Co$_2$Ta [No. 141] / PET-OMat-S (machine-learned potential) / volume 12.8 Å³/atom [experiment: Co2Ta (Fd-3m): volume = 12.59 Å³/atom (diffraction)]
CrIr$_4$V$_3$Zr$_8$ [No. 221] / r2SCAN / volume 17.9 Å³/atom